Computed values

LiYSn in F-43m, temperature: 300
functional: Boltzmann equation in PET-MAD, on a structure that the potential relaxed and DFT didn't
mean lattice thermal conductivity at 300 K by the Boltzmann equation in a learned potential: 14.60 W/(m K)
lattice thermal conductivity in its best direction at 300 K by the Boltzmann equation in a learned potential: 14.60 W/(m K)
lattice thermal conductivity in its worst direction at 300 K by the Boltzmann equation in a learned potential: 14.60 W/(m K)
ratio of the best direction's lattice thermal conductivity to the worst's at 300 K by the Boltzmann equation in a learned potential: 1.00
mean lattice thermal conductivity with one isotope of each element at 300 K by the Boltzmann equation in a learned potential: 14.96 W/(m K)
mean width of the phonons, as a share of their frequency, at 300 K by the Boltzmann equation in a learned potential: 1.00 %

orthorhombic ZnGa2GeN4 in Pmn21, temperature: 300
functional: Boltzmann equation in PET-MAD, on a structure that the potential relaxed and DFT didn't
mean lattice thermal conductivity at 300 K by the Boltzmann equation in a learned potential: 93.55 W/(m K)
lattice thermal conductivity in its best direction at 300 K by the Boltzmann equation in a learned potential: 96.26 W/(m K)
lattice thermal conductivity in its worst direction at 300 K by the Boltzmann equation in a learned potential: 89.19 W/(m K)
ratio of the best direction's lattice thermal conductivity to the worst's at 300 K by the Boltzmann equation in a learned potential: 1.08
mean lattice thermal conductivity with one isotope of each element at 300 K by the Boltzmann equation in a learned potential: 102.76 W/(m K)
mean width of the phonons, as a share of their frequency, at 300 K by the Boltzmann equation in a learned potential: 0.46 %

tetragonal MgAl2SiAs4 in P-42m, temperature: 300
functional: Boltzmann equation in PET-MAD, on a structure that the potential relaxed and DFT didn't
mean lattice thermal conductivity at 300 K by the Boltzmann equation in a learned potential: 39.07 W/(m K)
lattice thermal conductivity in its best direction at 300 K by the Boltzmann equation in a learned potential: 41.14 W/(m K)
lattice thermal conductivity in its worst direction at 300 K by the Boltzmann equation in a learned potential: 38.03 W/(m K)
ratio of the best direction's lattice thermal conductivity to the worst's at 300 K by the Boltzmann equation in a learned potential: 1.08
mean lattice thermal conductivity with one isotope of each element at 300 K by the Boltzmann equation in a learned potential: 39.48 W/(m K)
mean width of the phonons, as a share of their frequency, at 300 K by the Boltzmann equation in a learned potential: 0.38 %

Ba6Cu3Sn3SbSe16 in R3c, temperature: 300
functional: Boltzmann equation in PET-MAD, on a structure that the potential relaxed and DFT didn't
mean lattice thermal conductivity at 300 K by the Boltzmann equation in a learned potential: 0.63 W/(m K)
lattice thermal conductivity in its best direction at 300 K by the Boltzmann equation in a learned potential: 0.67 W/(m K)
lattice thermal conductivity in its worst direction at 300 K by the Boltzmann equation in a learned potential: 0.60 W/(m K)
ratio of the best direction's lattice thermal conductivity to the worst's at 300 K by the Boltzmann equation in a learned potential: 1.12
mean lattice thermal conductivity with one isotope of each element at 300 K by the Boltzmann equation in a learned potential: 0.63 W/(m K)
mean width of the phonons, as a share of their frequency, at 300 K by the Boltzmann equation in a learned potential: 4.02 %

orthorhombic ZnAs in Pbca, temperature: 300
functional: Boltzmann equation in PET-MAD, on a structure that the potential relaxed and DFT didn't
mean lattice thermal conductivity at 300 K by the Boltzmann equation in a learned potential: 3.34 W/(m K)
lattice thermal conductivity in its best direction at 300 K by the Boltzmann equation in a learned potential: 3.61 W/(m K)
lattice thermal conductivity in its worst direction at 300 K by the Boltzmann equation in a learned potential: 2.90 W/(m K)
ratio of the best direction's lattice thermal conductivity to the worst's at 300 K by the Boltzmann equation in a learned potential: 1.24
mean lattice thermal conductivity with one isotope of each element at 300 K by the Boltzmann equation in a learned potential: 3.35 W/(m K)
mean width of the phonons, as a share of their frequency, at 300 K by the Boltzmann equation in a learned potential: 3.77 %
lab value: thermal conductivity 2 W/(m K) (295 K, total conductivity measured at 2-400 K)

orthorhombic Cs5SiBiAs2 in Pnma, temperature: 300
functional: Boltzmann equation in PET-MAD, on a structure that the potential relaxed and DFT didn't
mean lattice thermal conductivity at 300 K by the Boltzmann equation in a learned potential: 0.28 W/(m K)
lattice thermal conductivity in its best direction at 300 K by the Boltzmann equation in a learned potential: 0.35 W/(m K)
lattice thermal conductivity in its worst direction at 300 K by the Boltzmann equation in a learned potential: 0.24 W/(m K)
ratio of the best direction's lattice thermal conductivity to the worst's at 300 K by the Boltzmann equation in a learned potential: 1.42
mean lattice thermal conductivity with one isotope of each element at 300 K by the Boltzmann equation in a learned potential: 0.28 W/(m K)
mean width of the phonons, as a share of their frequency, at 300 K by the Boltzmann equation in a learned potential: 4.23 %

monoclinic ZnBe3Br8 in Cc, temperature: 300
functional: Boltzmann equation in PET-MAD, on a structure that the potential relaxed and DFT didn't
mean lattice thermal conductivity at 300 K by the Boltzmann equation in a learned potential: 0.38 W/(m K)
lattice thermal conductivity in its best direction at 300 K by the Boltzmann equation in a learned potential: 0.43 W/(m K)
lattice thermal conductivity in its worst direction at 300 K by the Boltzmann equation in a learned potential: 0.34 W/(m K)
ratio of the best direction's lattice thermal conductivity to the worst's at 300 K by the Boltzmann equation in a learned potential: 1.27
mean lattice thermal conductivity with one isotope of each element at 300 K by the Boltzmann equation in a learned potential: 0.38 W/(m K)
mean width of the phonons, as a share of their frequency, at 300 K by the Boltzmann equation in a learned potential: 2.90 %

AgLa9Si6O26 in P3, temperature: 300
functional: Boltzmann equation in PET-MAD, on a structure that the potential relaxed and DFT didn't
mean lattice thermal conductivity at 300 K by the Boltzmann equation in a learned potential: 1.05 W/(m K)
lattice thermal conductivity in its best direction at 300 K by the Boltzmann equation in a learned potential: 1.25 W/(m K)
lattice thermal conductivity in its worst direction at 300 K by the Boltzmann equation in a learned potential: 0.95 W/(m K)
ratio of the best direction's lattice thermal conductivity to the worst's at 300 K by the Boltzmann equation in a learned potential: 1.32
mean lattice thermal conductivity with one isotope of each element at 300 K by the Boltzmann equation in a learned potential: 1.05 W/(m K)
mean width of the phonons, as a share of their frequency, at 300 K by the Boltzmann equation in a learned potential: 4.35 %

monoclinic BiAlSb2O8 in C2/c, temperature: 300
functional: Boltzmann equation in PET-MAD, on a structure that the potential relaxed and DFT didn't
mean lattice thermal conductivity at 300 K by the Boltzmann equation in a learned potential: 6.87 W/(m K)
lattice thermal conductivity in its best direction at 300 K by the Boltzmann equation in a learned potential: 8.91 W/(m K)
lattice thermal conductivity in its worst direction at 300 K by the Boltzmann equation in a learned potential: 5.30 W/(m K)
ratio of the best direction's lattice thermal conductivity to the worst's at 300 K by the Boltzmann equation in a learned potential: 1.68
mean lattice thermal conductivity with one isotope of each element at 300 K by the Boltzmann equation in a learned potential: 6.89 W/(m K)
mean width of the phonons, as a share of their frequency, at 300 K by the Boltzmann equation in a learned potential: 1.18 %

cubic Cu3TaS4 in P-43m, temperature: 300
functional: Boltzmann equation in PET-MAD, on a structure that the potential relaxed and DFT didn't
mean lattice thermal conductivity at 300 K by the Boltzmann equation in a learned potential: 4.12 W/(m K)
lattice thermal conductivity in its best direction at 300 K by the Boltzmann equation in a learned potential: 4.12 W/(m K)
lattice thermal conductivity in its worst direction at 300 K by the Boltzmann equation in a learned potential: 4.12 W/(m K)
ratio of the best direction's lattice thermal conductivity to the worst's at 300 K by the Boltzmann equation in a learned potential: 1.00
mean lattice thermal conductivity with one isotope of each element at 300 K by the Boltzmann equation in a learned potential: 4.15 W/(m K)
mean width of the phonons, as a share of their frequency, at 300 K by the Boltzmann equation in a learned potential: 3.01 %

tetragonal KCuF3 in I4/mcm, temperature: 300
functional: Boltzmann equation in PET-MAD, on a structure that the potential relaxed and DFT didn't
mean lattice thermal conductivity at 300 K by the Boltzmann equation in a learned potential: 2.88 W/(m K)
lattice thermal conductivity in its best direction at 300 K by the Boltzmann equation in a learned potential: 3.30 W/(m K)
lattice thermal conductivity in its worst direction at 300 K by the Boltzmann equation in a learned potential: 2.67 W/(m K)
ratio of the best direction's lattice thermal conductivity to the worst's at 300 K by the Boltzmann equation in a learned potential: 1.24
mean lattice thermal conductivity with one isotope of each element at 300 K by the Boltzmann equation in a learned potential: 2.88 W/(m K)
mean width of the phonons, as a share of their frequency, at 300 K by the Boltzmann equation in a learned potential: 5.53 %

monoclinic NpTi2O6 in C2/m, temperature: 300
functional: Boltzmann equation in PET-OMat, on a structure that the potential relaxed and DFT didn't
mean lattice thermal conductivity at 300 K by the Boltzmann equation in a learned potential: 4.34 W/(m K)
lattice thermal conductivity in its best direction at 300 K by the Boltzmann equation in a learned potential: 5.62 W/(m K)
lattice thermal conductivity in its worst direction at 300 K by the Boltzmann equation in a learned potential: 3.49 W/(m K)
ratio of the best direction's lattice thermal conductivity to the worst's at 300 K by the Boltzmann equation in a learned potential: 1.61
mean lattice thermal conductivity with one isotope of each element at 300 K by the Boltzmann equation in a learned potential: 4.35 W/(m K)
mean width of the phonons, as a share of their frequency, at 300 K by the Boltzmann equation in a learned potential: 5.00 %

rhombohedral Mg2SnTa2O9 in R-3c, temperature: 300
functional: Boltzmann equation in PET-MAD, on a structure that the potential relaxed and DFT didn't
mean lattice thermal conductivity at 300 K by the Boltzmann equation in a learned potential: 6.37 W/(m K)
lattice thermal conductivity in its best direction at 300 K by the Boltzmann equation in a learned potential: 6.76 W/(m K)
lattice thermal conductivity in its worst direction at 300 K by the Boltzmann equation in a learned potential: 6.18 W/(m K)
ratio of the best direction's lattice thermal conductivity to the worst's at 300 K by the Boltzmann equation in a learned potential: 1.09
mean lattice thermal conductivity with one isotope of each element at 300 K by the Boltzmann equation in a learned potential: 6.42 W/(m K)
mean width of the phonons, as a share of their frequency, at 300 K by the Boltzmann equation in a learned potential: 1.68 %

cubic Cs3BiTe3 in P213, temperature: 300
functional: Boltzmann equation in PET-MAD, on a structure that the potential relaxed and DFT didn't
mean lattice thermal conductivity at 300 K by the Boltzmann equation in a learned potential: 0.15 W/(m K)
lattice thermal conductivity in its best direction at 300 K by the Boltzmann equation in a learned potential: 0.15 W/(m K)
lattice thermal conductivity in its worst direction at 300 K by the Boltzmann equation in a learned potential: 0.15 W/(m K)
ratio of the best direction's lattice thermal conductivity to the worst's at 300 K by the Boltzmann equation in a learned potential: 1.00
mean lattice thermal conductivity with one isotope of each element at 300 K by the Boltzmann equation in a learned potential: 0.15 W/(m K)
mean width of the phonons, as a share of their frequency, at 300 K by the Boltzmann equation in a learned potential: 6.37 %

rhombohedral Au6HgSi22P6 in R-3, temperature: 300
functional: Boltzmann equation in PET-MAD, on a structure that the potential relaxed and DFT didn't
mean lattice thermal conductivity at 300 K by the Boltzmann equation in a learned potential: 19.75 W/(m K)
lattice thermal conductivity in its best direction at 300 K by the Boltzmann equation in a learned potential: 20.70 W/(m K)
lattice thermal conductivity in its worst direction at 300 K by the Boltzmann equation in a learned potential: 19.28 W/(m K)
ratio of the best direction's lattice thermal conductivity to the worst's at 300 K by the Boltzmann equation in a learned potential: 1.07
mean lattice thermal conductivity with one isotope of each element at 300 K by the Boltzmann equation in a learned potential: 20.10 W/(m K)
mean width of the phonons, as a share of their frequency, at 300 K by the Boltzmann equation in a learned potential: 0.50 %

NaTaO2 in P63/mmc, temperature: 300
functional: Boltzmann equation in PET-MAD, on a structure that the potential relaxed and DFT didn't
mean lattice thermal conductivity at 300 K by the Boltzmann equation in a learned potential: 44.96 W/(m K)
lattice thermal conductivity in its best direction at 300 K by the Boltzmann equation in a learned potential: 63.05 W/(m K)
lattice thermal conductivity in its worst direction at 300 K by the Boltzmann equation in a learned potential: 8.79 W/(m K)
ratio of the best direction's lattice thermal conductivity to the worst's at 300 K by the Boltzmann equation in a learned potential: 7.17
mean lattice thermal conductivity with one isotope of each element at 300 K by the Boltzmann equation in a learned potential: 44.98 W/(m K)
mean width of the phonons, as a share of their frequency, at 300 K by the Boltzmann equation in a learned potential: 0.86 %

RbZnGaAl2P4 in R3m, temperature: 300
functional: Boltzmann equation in PET-MAD, on a structure that the potential relaxed and DFT didn't
mean lattice thermal conductivity at 300 K by the Boltzmann equation in a learned potential: 8.89 W/(m K)
lattice thermal conductivity in its best direction at 300 K by the Boltzmann equation in a learned potential: 12.50 W/(m K)
lattice thermal conductivity in its worst direction at 300 K by the Boltzmann equation in a learned potential: 1.69 W/(m K)
ratio of the best direction's lattice thermal conductivity to the worst's at 300 K by the Boltzmann equation in a learned potential: 7.41
mean lattice thermal conductivity with one isotope of each element at 300 K by the Boltzmann equation in a learned potential: 9.08 W/(m K)
mean width of the phonons, as a share of their frequency, at 300 K by the Boltzmann equation in a learned potential: 0.94 %

cubic FeF3 in Fd-3m, temperature: 300
functional: Boltzmann equation in PET-OMat, on a structure that the potential relaxed and DFT didn't
remark: without scattering by spins
mean lattice thermal conductivity at 300 K by the Boltzmann equation in a learned potential: 4.81 W/(m K)
lattice thermal conductivity in its best direction at 300 K by the Boltzmann equation in a learned potential: 4.81 W/(m K)
lattice thermal conductivity in its worst direction at 300 K by the Boltzmann equation in a learned potential: 4.81 W/(m K)
ratio of the best direction's lattice thermal conductivity to the worst's at 300 K by the Boltzmann equation in a learned potential: 1.00
mean lattice thermal conductivity with one isotope of each element at 300 K by the Boltzmann equation in a learned potential: 4.81 W/(m K)
lattice thermal conductivity along a at 300 K by the Boltzmann equation in a learned potential: 4.81 W/(m K)

Tl2Ga4Te9 in P4/m, temperature: 300
functional: Boltzmann equation in PET-MAD, on a structure that the potential relaxed and DFT didn't
mean lattice thermal conductivity at 300 K by the Boltzmann equation in a learned potential: 0.37 W/(m K)
lattice thermal conductivity in its best direction at 300 K by the Boltzmann equation in a learned potential: 0.58 W/(m K)
lattice thermal conductivity in its worst direction at 300 K by the Boltzmann equation in a learned potential: 0.26 W/(m K)
ratio of the best direction's lattice thermal conductivity to the worst's at 300 K by the Boltzmann equation in a learned potential: 2.21
mean lattice thermal conductivity with one isotope of each element at 300 K by the Boltzmann equation in a learned potential: 0.37 W/(m K)
mean width of the phonons, as a share of their frequency, at 300 K by the Boltzmann equation in a learned potential: 7.99 %

tetragonal BAsO4 in I-4, temperature: 300
functional: Boltzmann equation in PET-MAD, on a structure that the potential relaxed and DFT didn't
mean lattice thermal conductivity at 300 K by the Boltzmann equation in a learned potential: 39.90 W/(m K)
lattice thermal conductivity in its best direction at 300 K by the Boltzmann equation in a learned potential: 42.98 W/(m K)
lattice thermal conductivity in its worst direction at 300 K by the Boltzmann equation in a learned potential: 33.74 W/(m K)
ratio of the best direction's lattice thermal conductivity to the worst's at 300 K by the Boltzmann equation in a learned potential: 1.27
mean lattice thermal conductivity with one isotope of each element at 300 K by the Boltzmann equation in a learned potential: 40.01 W/(m K)
mean width of the phonons, as a share of their frequency, at 300 K by the Boltzmann equation in a learned potential: 0.69 %

Ag3BiNiO6 in C2, temperature: 300
functional: Boltzmann equation in PET-MAD, on a structure that the potential relaxed and DFT didn't
mean lattice thermal conductivity at 300 K by the Boltzmann equation in a learned potential: 4.55 W/(m K)
lattice thermal conductivity in its best direction at 300 K by the Boltzmann equation in a learned potential: 7.86 W/(m K)
lattice thermal conductivity in its worst direction at 300 K by the Boltzmann equation in a learned potential: 2.85 W/(m K)
ratio of the best direction's lattice thermal conductivity to the worst's at 300 K by the Boltzmann equation in a learned potential: 2.76
mean lattice thermal conductivity with one isotope of each element at 300 K by the Boltzmann equation in a learned potential: 4.58 W/(m K)
mean width of the phonons, as a share of their frequency, at 300 K by the Boltzmann equation in a learned potential: 1.68 %

HfO2 in I41/amd, temperature: 300
functional: Boltzmann equation in PET-MAD, on a structure that the potential relaxed and DFT didn't
mean lattice thermal conductivity at 300 K by the Boltzmann equation in a learned potential: 13.41 W/(m K)
lattice thermal conductivity in its best direction at 300 K by the Boltzmann equation in a learned potential: 16.26 W/(m K)
lattice thermal conductivity in its worst direction at 300 K by the Boltzmann equation in a learned potential: 7.71 W/(m K)
ratio of the best direction's lattice thermal conductivity to the worst's at 300 K by the Boltzmann equation in a learned potential: 2.11
mean lattice thermal conductivity with one isotope of each element at 300 K by the Boltzmann equation in a learned potential: 13.45 W/(m K)
mean width of the phonons, as a share of their frequency, at 300 K by the Boltzmann equation in a learned potential: 1.66 %
lab value: HfO2 (phase not stated): thermal conductivity 1.14 W/(m K) (298 to 698 K)

cubic Zn3BeTe4 in P-43m, temperature: 300
functional: Boltzmann equation in PET-MAD, on a structure that the potential relaxed and DFT didn't
mean lattice thermal conductivity at 300 K by the Boltzmann equation in a learned potential: 19.80 W/(m K)
lattice thermal conductivity in its best direction at 300 K by the Boltzmann equation in a learned potential: 19.80 W/(m K)
lattice thermal conductivity in its worst direction at 300 K by the Boltzmann equation in a learned potential: 19.80 W/(m K)
ratio of the best direction's lattice thermal conductivity to the worst's at 300 K by the Boltzmann equation in a learned potential: 1.00
mean lattice thermal conductivity with one isotope of each element at 300 K by the Boltzmann equation in a learned potential: 20.79 W/(m K)
mean width of the phonons, as a share of their frequency, at 300 K by the Boltzmann equation in a learned potential: 0.69 %

rhombohedral Ru3RhSb9Te3 in R3, temperature: 300, grain: 50
functional: Boltzmann equation in PET-MAD, on a structure that the potential relaxed and DFT didn't
mean lattice thermal conductivity at 300 K by the Boltzmann equation in a learned potential: 10.98 W/(m K)
lattice thermal conductivity in its best direction at 300 K by the Boltzmann equation in a learned potential: 11.45 W/(m K)
lattice thermal conductivity in its worst direction at 300 K by the Boltzmann equation in a learned potential: 10.74 W/(m K)
ratio of the best direction's lattice thermal conductivity to the worst's at 300 K by the Boltzmann equation in a learned potential: 1.07
mean lattice thermal conductivity with one isotope of each element at 300 K by the Boltzmann equation in a learned potential: 11.16 W/(m K)
mean width of the phonons, as a share of their frequency, at 300 K by the Boltzmann equation in a learned potential: 0.36 %

orthorhombic AcTaO4 in Pca21, temperature: 300
functional: Boltzmann equation in PET-MAD, on a structure that the potential relaxed and DFT didn't
mean lattice thermal conductivity at 300 K by the Boltzmann equation in a learned potential: 1.98 W/(m K)
mean lattice thermal conductivity with one isotope of each element at 300 K by the Boltzmann equation in a learned potential: 1.98 W/(m K)
mean width of the phonons, as a share of their frequency, at 300 K by the Boltzmann equation in a learned potential: 3.17 %
share of the lattice thermal conductivity that is tunnelling between modes at 300 K by the Boltzmann equation in a learned potential: 27.04 %
share of the heat-carrying phonons' scattering that is by four-phonon collisions at 300 K by the Boltzmann equation in a learned potential: 4.7 %
free path beyond which half of the heat is carried at 300 K by the Boltzmann equation in a learned potential: 13.2 nm

trigonal KYMg4Se6 in P-3m1, temperature: 300
functional: Boltzmann equation in PET-MAD, on a structure that the potential relaxed and DFT didn't
mean lattice thermal conductivity at 300 K by the Boltzmann equation in a learned potential: 6.80 W/(m K)
lattice thermal conductivity in its best direction at 300 K by the Boltzmann equation in a learned potential: 8.99 W/(m K)
lattice thermal conductivity in its worst direction at 300 K by the Boltzmann equation in a learned potential: 2.43 W/(m K)
ratio of the best direction's lattice thermal conductivity to the worst's at 300 K by the Boltzmann equation in a learned potential: 3.71
mean lattice thermal conductivity with one isotope of each element at 300 K by the Boltzmann equation in a learned potential: 7.22 W/(m K)
mean width of the phonons, as a share of their frequency, at 300 K by the Boltzmann equation in a learned potential: 1.00 %

tetragonal Bi4Cu2O9 in P-421c, temperature: 300
functional: Boltzmann equation in PET-MAD, on a structure that the potential relaxed and DFT didn't
mean lattice thermal conductivity at 300 K by the Boltzmann equation in a learned potential: 1.10 W/(m K)
lattice thermal conductivity in its best direction at 300 K by the Boltzmann equation in a learned potential: 1.21 W/(m K)
lattice thermal conductivity in its worst direction at 300 K by the Boltzmann equation in a learned potential: 0.88 W/(m K)
ratio of the best direction's lattice thermal conductivity to the worst's at 300 K by the Boltzmann equation in a learned potential: 1.37
mean lattice thermal conductivity with one isotope of each element at 300 K by the Boltzmann equation in a learned potential: 1.10 W/(m K)
mean width of the phonons, as a share of their frequency, at 300 K by the Boltzmann equation in a learned potential: 7.33 %

ZnCo2O4 in Fd-3m, temperature: 300
functional: Boltzmann equation in PET-MAD, on a structure that the potential relaxed and DFT didn't
mean lattice thermal conductivity at 300 K by the Boltzmann equation in a learned potential: 54.72 W/(m K)
lattice thermal conductivity in its best direction at 300 K by the Boltzmann equation in a learned potential: 54.72 W/(m K)
lattice thermal conductivity in its worst direction at 300 K by the Boltzmann equation in a learned potential: 54.72 W/(m K)
ratio of the best direction's lattice thermal conductivity to the worst's at 300 K by the Boltzmann equation in a learned potential: 1.00
mean lattice thermal conductivity with one isotope of each element at 300 K by the Boltzmann equation in a learned potential: 56.88 W/(m K)
mean width of the phonons, as a share of their frequency, at 300 K by the Boltzmann equation in a learned potential: 0.34 %

orthorhombic TlCdSbS3 in Pmn21, temperature: 300
functional: Boltzmann equation in PET-MAD, on a structure that the potential relaxed and DFT didn't
mean lattice thermal conductivity at 300 K by the Boltzmann equation in a learned potential: 0.44 W/(m K)
lattice thermal conductivity in its best direction at 300 K by the Boltzmann equation in a learned potential: 0.55 W/(m K)
lattice thermal conductivity in its worst direction at 300 K by the Boltzmann equation in a learned potential: 0.32 W/(m K)
ratio of the best direction's lattice thermal conductivity to the worst's at 300 K by the Boltzmann equation in a learned potential: 1.69
mean lattice thermal conductivity with one isotope of each element at 300 K by the Boltzmann equation in a learned potential: 0.44 W/(m K)
mean width of the phonons, as a share of their frequency, at 300 K by the Boltzmann equation in a learned potential: 5.22 %

orthorhombic Ba11GaBi9 in Iba2, temperature: 300
functional: Boltzmann equation in PET-MAD, on a structure that the potential relaxed and DFT didn't
mean lattice thermal conductivity at 300 K by the Boltzmann equation in a learned potential: 0.36 W/(m K)
lattice thermal conductivity in its best direction at 300 K by the Boltzmann equation in a learned potential: 0.38 W/(m K)
lattice thermal conductivity in its worst direction at 300 K by the Boltzmann equation in a learned potential: 0.34 W/(m K)
ratio of the best direction's lattice thermal conductivity to the worst's at 300 K by the Boltzmann equation in a learned potential: 1.12
mean lattice thermal conductivity with one isotope of each element at 300 K by the Boltzmann equation in a learned potential: 0.36 W/(m K)
mean width of the phonons, as a share of their frequency, at 300 K by the Boltzmann equation in a learned potential: 2.61 %

orthorhombic KTlAl2O4 in Pbca, temperature: 300
functional: Boltzmann equation in PET-MAD, on a structure that the potential relaxed and DFT didn't
mean lattice thermal conductivity at 300 K by the Boltzmann equation in a learned potential: 1.59 W/(m K)
lattice thermal conductivity in its best direction at 300 K by the Boltzmann equation in a learned potential: 1.93 W/(m K)
lattice thermal conductivity in its worst direction at 300 K by the Boltzmann equation in a learned potential: 1.29 W/(m K)
ratio of the best direction's lattice thermal conductivity to the worst's at 300 K by the Boltzmann equation in a learned potential: 1.49
mean lattice thermal conductivity with one isotope of each element at 300 K by the Boltzmann equation in a learned potential: 1.59 W/(m K)
mean width of the phonons, as a share of their frequency, at 300 K by the Boltzmann equation in a learned potential: 6.93 %

tetragonal MgNiO2 in P4/nmm, temperature: 300
functional: Boltzmann equation in PET-OMat, on a structure that the potential relaxed and DFT didn't
mean lattice thermal conductivity at 300 K by the Boltzmann equation in a learned potential: 20.27 W/(m K)
lattice thermal conductivity in its best direction at 300 K by the Boltzmann equation in a learned potential: 21.64 W/(m K)
lattice thermal conductivity in its worst direction at 300 K by the Boltzmann equation in a learned potential: 19.58 W/(m K)
ratio of the best direction's lattice thermal conductivity to the worst's at 300 K by the Boltzmann equation in a learned potential: 1.11
mean lattice thermal conductivity with one isotope of each element at 300 K by the Boltzmann equation in a learned potential: 20.99 W/(m K)
mean width of the phonons, as a share of their frequency, at 300 K by the Boltzmann equation in a learned potential: 1.58 %